Calculations on CsAgCrTe2 (cesium silver chromium telluride) in Cccm with r2SCAN+rVV10 yield a ΔEf of -0.61 eV atom⁻¹.

With DFT-r2SCAN, we obtain for NbRe2B (niobium rhenium boride) in Cmcm a cell volume per atom of 13.1 Å³/atom.

In experiments on ZrSnS3 (Pnma), the volume is 23.63 Å³/atom (295 K, diffraction). With DFT-r2SCAN, we obtain for ZrSnS3 (zirconium tin sulfide) in Pnma a cell volume per atom of 25.0 Å³/atom.

Calculations on BaSi3P2S4 in C2 with DFT-HSE06 yield a calculated minimum direct band gap of 3.18 eV.